With LDA, we obtain for Ni8PdFe2Mn in Pmmm an atomic volume of 10.7 Å^3/atom.
Calculations on Cd2Mg2Te3Se in C2 (-1% biaxial strain parallel to (001)) with PET-MAD-S 1.6 (machine-learned potential) yield an atomic volume of 32.3 Å^3/atom.
With GGA-PBE, we obtain for Cu7InO4 in C2/m an atomic volume of 14.9 Å^3/atom.
Calculations on Na3HF2 in C2/m with GGA-PBE yield an atomic volume of 13.3 Å^3/atom.
Calculations on VTaO5 in I4mm (pressure: 4 GPa) with GGA-PBE yield an atomic volume of 16.7 Å^3/atom. Measurements on VTaO5 (Pnma) at ambient pressure find a volume of 16.19 Å³/atom (diffraction).
With GGA-PBE, we obtain for NbTa2ZrN4 in Cmmm (pressure: 3 GPa) an atomic volume of 11.0 Å^3/atom.
Calculations on Ge7C in R3 with GFN1-xTB (tight binding) yield an atomic volume of 19.6 Å^3/atom.
Calculations on antiperovskite Ca3SnO in Pm-3m (-0.75% biaxial strain in the (001) plane) with MACE-MPA-0+D3(BJ) (machine-learned potential) yield an atomic volume of 22.0 Å^3/atom. Measurements on unstrained Ca3SnO (Pm-3m) find a volume of 22.59 Å³/atom (diffraction).